DFT results

Crystal  Space group  System  experimental value  Functional  Result
AlGa4NP4  P1  -2.4% biaxial strain in the (001) plane  -  hybrid DFT (HSE06)  lattice parameter a 5.131 Å; lattice parameter b 6.265 Å; c-axis length 6.498 Å; mass density 4.205 g/cm^3; average distance from each atom to its closest neighbor 2.132 Å; min. P–1NN distance 2.308 Å
ZrNb2WC4  R3m  -  -  DFT (r2SCAN)  lattice parameter a 3.182 Å; c-axis length 31.17 Å; mass density 9.276 g/cm^3; average distance from each atom to its closest neighbor 2.232 Å
AsScZr<sub>2</sub>  Cmcm  -  -  DFT (r2SCAN)  lattice parameter a 3.607 Å; lattice parameter b 10.65 Å; c-axis length 8.763 Å; mass density 5.964 g/cm^3; average distance from each atom to its closest neighbor 2.774 Å
C<sub>7</sub>Cr<sub>3</sub>Ta<sub>4</sub>  R3  spin-parallel state  -  DFT (PBEsol)  lattice parameter a 8.078 Å; c-axis length 7.470 Å; mass density 11.38 g/cm^3; average distance from each atom to its closest neighbor 2.084 Å
Ag2Al2SeS3  C2  -  -  DFT (PBEsol)  lattice parameter a 11.97 Å; lattice parameter b 5.657 Å; c-axis length 5.736 Å; mass density 4.304 g/cm^3; average distance from each atom to its closest neighbor 2.339 Å; β angle of the conventional unit cell 117.9 °
LuGd3Mn2Ga6  C2/m  -  -  PBE+U  lattice parameter a 15.53 Å; lattice parameter b 8.963 Å; c-axis length 6.950 Å; β angle of the conventional unit cell 90.30 °
ScAl3N4  P-43m  -  -  hybrid DFT (HSE06)  lattice parameter a 4.496 Å; mass density 3.324 g/cm^3; average distance from each atom to its closest neighbor 1.932 Å
Cd<sub>5</sub>Se<sub>2</sub>Te<sub>5</sub>Zn<sub>2</sub>  R3m  -  -  DFT (r2SCAN)  lattice parameter a 4.457 Å; c-axis length 76.92 Å; mass density 5.606 g/cm^3; average distance from each atom to its closest neighbor 2.702 Å; min. Se–1NN distance 2.646 Å; distance from selenium to the furthest atom in its first coordination sphere 2.698 Å
Mg2MoInO6  R3  +2% biaxial strain in the (0001) plane  -  DFT (r2SCAN)  lattice parameter a 5.325 Å; c-axis length 13.86 Å; mass density 5.203 g/cm^3; average distance from each atom to its closest neighbor 2.007 Å; min. Mg–1NN distance 2.034 Å; distance from magnesium to the furthest atom in its first coordination sphere 2.228 Å
LaInZnTe3  Cmcm  -  -  hybrid DFT (HSE06)  lattice parameter a 4.471 Å; lattice parameter b 15.44 Å; c-axis length 12.06 Å; mass density 5.600 g/cm^3; average distance from each atom to its closest neighbor 2.908 Å
Co<sub>10</sub>NbW  P312  under 1.5 GPa pressure  -  DFT (r2SCAN)  lattice parameter a 4.392 Å; c-axis length 8.268 Å; mass density 10.41 g/cm^3; average distance from each atom to its closest neighbor 2.491 Å; min. Co–1NN distance 2.459 Å; distance from cobalt to the furthest atom in its first coordination sphere 2.602 Å
C<sub>3</sub>GePb<sub>8</sub>  P3m1  under biaxial strain of -1% in the (0001) plane  -  r²SCAN+rVV10  lattice parameter a 3.585 Å; c-axis length 27.62 Å; mass density 9.540 g/cm^3; average distance from each atom to its closest neighbor 2.437 Å; min. C–1NN distance 1.850 Å; distance from carbon to the furthest atom in its first coordination sphere 2.289 Å
Li<sub>2</sub>O<sub>3</sub>Si  Cmc2<sub>1</sub>  -  a = 9.394, b = 5.404, c = 4.649 Å (298 K, diffraction, on the paper's own axes), density = 2.478 g/cm³ (orthorhombic)  DFT (r2SCAN)  lattice parameter a 9.364 Å; lattice parameter b 5.356 Å; c-axis length 4.642 Å; mass density 2.567 g/cm^3; average distance from each atom to its closest neighbor 1.718 Å
Al2Cu  P-3m1  -  Al2Cu (θ, I4/mcm): density = 4.36 g/cm³  DFT (r2SCAN)  lattice parameter a 2.750 Å; c-axis length 13.11 Å; mass density 4.547 g/cm^3; average distance from each atom to its closest neighbor 2.617 Å
C<sub>3</sub>H<sub>7</sub>PO<sub>2</sub>  P-1  -  -  HSE06+D3  lattice parameter a 5.770 Å; lattice parameter b 6.759 Å; c-axis length 7.827 Å; mass density 1.270 g/cm^3; average distance from each atom to its closest neighbor 1.202 Å; min. H–1NN distance 1.089 Å
Br<sub>2</sub>ClCs<sub>3</sub>  P-3m1  -  -  hybrid DFT (HSE06)  lattice parameter a 5.121 Å; c-axis length 12.57 Å; mass density 3.456 g/cm^3; average distance from each atom to its closest neighbor 3.606 Å
IOY  R-3m  -  -  r²SCAN+D3(BJ)  lattice parameter a 3.904 Å; c-axis length 32.01 Å; mass density 5.468 g/cm^3; average distance from each atom to its closest neighbor 2.541 Å; min. I–1NN distance 3.128 Å; distance from iodine to the furthest atom in its first coordination sphere 3.128 Å
HgMgSe<sub>3</sub>Zn  P6<sub>3</sub>mc  under 6 GPa pressure  -  hybrid DFT (HSE06)  lattice parameter a 4.069 Å; mass density 6.086 g/cm^3; average distance from each atom to its closest neighbor 2.467 Å; avg. NN distance at the Hg site (4 neighbors) 2.574 Å
ClF<sub>3</sub>K<sub>2</sub>Pd  Amm2  -  -  DFT (PBEsol)  lattice parameter a 3.584 Å; lattice parameter b 9.533 Å; c-axis length 8.032 Å; mass density 3.353 g/cm^3; average distance from each atom to its closest neighbor 2.226 Å
HfSe<sub>4</sub>Ta  P-3m1  under biaxial strain of +1% in the (0001) plane  -  r²SCAN+D3(BJ)  lattice parameter a 3.657 Å; c-axis length 12.38 Å; mass density 7.825 g/cm^3; average distance from each atom to its closest neighbor 2.634 Å; min. Se–1NN distance 2.623 Å; distance from selenium to the furthest atom in its first coordination sphere 2.644 Å
Ba<sub>4</sub>FeO<sub>12</sub>Re<sub>2</sub>  C2/m  -  -  PBE+U  lattice parameter a 9.956 Å; lattice parameter b 5.819 Å; c-axis length 9.982 Å; β angle of the conventional unit cell 109.9 °
Fe<sub>3</sub>Pd<sub>5</sub>Pt<sub>2</sub>  P4/mmm  -  -  DFT (PBEsol)  lattice parameter a 2.696 Å; c-axis length 19.04 Å; mass density 13.07 g/cm^3; average distance from each atom to its closest neighbor 2.635 Å
Ba<sub>9</sub>Ge<sub>4</sub>O  I4/m  uniaxial [001] strain of +0.5%  -  hybrid DFT (HSE06)  lattice parameter a 13.49 Å; c-axis length 5.610 Å; mass density 5.021 g/cm^3; average distance from each atom to its closest neighbor 3.066 Å; min. O–1NN distance 2.713 Å; distance from oxygen to the furthest atom in its first coordination sphere 2.805 Å
gamma-MoC  P-6m2  -  a = 2.9 Å (γ, hexagonal), density = 8.774 g/cm³ (WC type, 298 K, theoretical, from lattice constants)  DFT (r2SCAN)  lattice parameter a 2.914 Å; c-axis length 2.821 Å; mass density 8.639 g/cm^3; average distance from each atom to its closest neighbor 2.196 Å; shortest Mo nearest-neighbor distance 2.196 Å
Ti6Pb2O  P-3m1  -  -  DFT (PBEsol)  lattice parameter a 5.936 Å; c-axis length 4.760 Å; mass density 8.205 g/cm^3; average distance from each atom to its closest neighbor 2.273 Å
SeSn  P2<sub>1</sub>/m  uniaxial [100] strain of -3%  unstrained SeSn (orthorhombic distorted rock salt, Pnma): density = 6.18 g/cm³ (300 K)  rVV10  lattice parameter a 4.266 Å; lattice parameter b 4.381 Å; c-axis length 6.380 Å; mass density 5.852 g/cm^3; average distance from each atom to its closest neighbor 2.770 Å; min. Sn–1NN distance 2.770 Å
Br<sub>3</sub>ClGe<sub>4</sub>O<sub>4</sub>Zn<sub>2</sub>  P1  under 2 GPa pressure  -  r²SCAN+rVV10  lattice parameter a 6.014 Å; lattice parameter b 6.487 Å; c-axis length 6.959 Å; mass density 5.178 g/cm^3; average distance from each atom to its closest neighbor 2.140 Å; min. Cl–1NN distance 2.439 Å
As<sub>2</sub>B<sub>7</sub>InP<sub>6</sub>  P3m1  under biaxial strain of -0.8% in the (0001) plane  -  r²SCAN+D3(BJ)  lattice parameter a 3.151 Å; c-axis length 24.84 Å; mass density 4.092 g/cm^3; average distance from each atom to its closest neighbor 2.002 Å; min. P–1NN distance 1.936 Å; distance from phosphorus to the furthest atom in its first coordination sphere 1.974 Å
OSe<sub>3</sub>Te  P1  -  -  DFT (PBEsol)  lattice parameter a 4.059 Å; lattice parameter b 6.240 Å; c-axis length 9.761 Å; mass density 5.285 g/cm^3; average distance from each atom to its closest neighbor 2.246 Å; min. Se–1NN distance 2.328 Å
C<sub>6</sub>HfSi<sub>4</sub>Zr  Cm  -  -  hybrid DFT (HSE06)  lattice parameter a 5.565 Å; lattice parameter b 9.878 Å; c-axis length 5.565 Å; mass density 5.237 g/cm^3; average distance from each atom to its closest neighbor 1.925 Å; β angle of the conventional unit cell 109.7 °
ordered Cs₀.₅Rb₀.₂₅K₀.₂₅CdSb  C2/m  2 GPa  -  DFT (r2SCAN)  lattice parameter a 22.80 Å; lattice parameter b 4.803 Å; c-axis length 8.306 Å; mass density 5.202 g/cm^3; average distance from each atom to its closest neighbor 3.112 Å; min. Cs–1NN distance 3.927 Å
La5ZnPb3  P63/mcm  -1.6% biaxial strain in the (0001) plane  -  DFT (r2SCAN)  lattice parameter a 9.666 Å; c-axis length 7.107 Å; mass density 7.979 g/cm^3; average distance from each atom to its closest neighbor 3.250 Å; min. Pb–1NN distance 3.272 Å; distance from lead to the furthest atom in its first coordination sphere 3.731 Å